DFT results

Task: estimate the DFT-PBEsol result for a (110)-oriented surface of cubic RhRb3H6 (space group Fm-3m, cubic) (9.1 Å slab).
Answer: calculated smallest direct gap 1.941 eV

Task: estimate the r2SCAN+D3(BJ) result for monoclinic GaInSe3 (space group C2/m, monoclinic).
Answer: calculated smallest direct gap 1.081 eV

Q: What does r2SCAN+rVV10 give for the (010) surface of GeO2 (space group Pna21) (7.2 Å film)?
A: The calculated smallest direct gap is 2.893 eV.
In the lab, bulk GeO2 (rutile, P42/mnm) shows a band gap of 4.68 eV (10 K, optical absorption).

Q: What does HISS give for a nanosheet of hexagonal MoTe2 (molybdenum(IV) telluride) (space group P63mc, hexagonal) (1 layer thick)?
A: The calculated smallest direct gap is 1.547 eV.
As measured, bulk MoTe2 (P63/mmc) has a smallest direct gap of 1.06 eV (spectroscopic ellipsometry).

Task: estimate the HSE03 result for trigonal Al2GaBP4 (space group P3m1, trigonal).
Answer: calculated smallest direct gap 1.357 eV

Task: estimate the DFT-HSE06 result for a (10-10)-oriented surface of trigonal ThNa2F6 (space group P321, trigonal) (10.4 Å slab).
Answer: calculated smallest direct gap 8.620 eV

Q: What does HSEsol give for monoclinic Ti2Ga2O7 (space group P21/c, monoclinic)?
A: The calculated smallest direct gap is 5.188 eV and the hole mass (harmonic mean over directions) is 1.632 m_e.

Q: What does HSEsol give for tetragonal NiCs2H4 (space group I4/mmm, tetragonal)?
A: The calculated smallest direct gap is 2.848 eV.